Simulation summary

When magnesium phosphide (P-3m1) is calculated with PBEsol (remark: without LO-TO splitting), the highest optical phonon frequency at Γ is 339 1/cm.
When Al2Cu (P-3m1) (+4.5% (11-20) biaxial strain, out-of-plane dimension fixed) is calculated with EAM (force field) (remark: doubtful: it relaxed to a cell whose proportions differ from the given one's by over 8%; without LO-TO splitting), the highest optical phonon frequency at Γ is 218 1/cm.
We ran SevenNet-0 (machine-learned potential) on InCuO (Aem2) (remark: without LO-TO splitting) and found that its highest optical phonon frequency at Γ is 674 1/cm.
We ran PET-MAD-S 1.6 (machine-learned potential) on NaNbS2 (P6_3/mmc) (-1.5% equibiaxial strain in (0001)) (remark: without LO-TO splitting) and found that its highest optical phonon frequency at Γ is 405 1/cm.
We ran PBEsol on rock-salt indium nitride (uniaxial strain ε = +0.75% along [001]) (remark: without LO-TO splitting) and found that its highest optical phonon frequency at Γ is 286 1/cm. Experiment gives InN (F-43m) a highest zone-centre phonon of 457 cm⁻¹ (film, Raman scattering).
We ran PBE+D3(BJ) on MoSSe (P-6m2) (-2.4% biaxial strain in the (0001) plane, other dimensions held) (remark: without LO-TO splitting) and found that its highest optical phonon frequency at Γ is 467 1/cm. Experimentally, MoSSe (Janus 2H-type monolayer, P3m1) has a highest zone-centre phonon of 444 cm⁻¹ (monolayer, 10 K, Raman).
We ran PBE on ordered HgS0.5Se0.5 (P3m1) (remark: without LO-TO splitting) and found that its highest optical phonon frequency at Γ is 225 1/cm.
We ran PW91 on zinc-blende GaAs (F-43m) (-0.8% biaxial strain in the (001) plane) (remark: without LO-TO splitting) and found that its highest optical phonon frequency at Γ is 258 1/cm. Experiment gives unstrained GaAs (F-43m) a highest zone-centre phonon of 268.2 cm⁻¹ (far-infrared ellipsometry).